{"formula": "L12 MnZn3", "sg": "Pm-3m", "xc": "DFT (r2SCAN)", "remark": "not the ground state; doubtful", "average volume per atom [Å³ per atom]": 14, "measured": "volume = 14.38 Å³/atom (diffraction)"}